Simulation summary

Compound  Symmetry  System  Theory  V/N [A^3/atom]  observed
tetragonal Ag3Sc2  I4/mmm  at 5 GPa  mBEEF  18.3  -
trigonal CaCl2  P-3m1  -  DFT-LDA  25.5  CaCl2 (Pnnm): volume = 28.09 Å³/atom (diffraction)
orthorhombic PtPdSr2Ge6  Amm2  -  MACE-MPA-0 (machine-learned potential)  21.3  -
Mg2PtCu  P4/mmm  -  DFT (PBEsol)  15.2  -
NiAs-type TiS  -  -2.4% uniaxial strain along [1-100]  r2SCAN+rVV10  14.6  unstrained TiS (P63/mmc): volume = 15.18 Å³/atom (diffraction)
Pb2SSe  I41/amd  at 1 GPa  r2SCAN meta-GGA  27.6  -
cubic BaF2  -  -2% biaxial strain in the (001) plane  PET-OMAD-S (machine-learned potential)  19.1  unstrained BaF2 (Fm-3m): volume = 19.86 Å³/atom (diffraction)
CaPd2Pt2Ag  Imm2  -  r2SCAN meta-GGA  17.7  -
monoclinic BiScLi2Te4  P2/m  -  rev-vdW-DF2  28.2  -
trigonal In3AgLa2  P3m1  -  HSE06 hybrid DFT  27.8  -
tetragonal CuScY2  P4mm  -  r2SCAN+SOC  25.0  -
cubic WO2  Fm-3m  -  DFT-LDA  9.6  WO2 (P21/c): volume = 11.09 Å³/atom (diffraction)